Computed values

wurtzite CdO in P63mc
functional: SevenNet-0 (machine-learned potential)
volume: 17.0 Å³/atom
measured: CdO (Fm-3m): volume 12.95 Å³/atom (diffraction)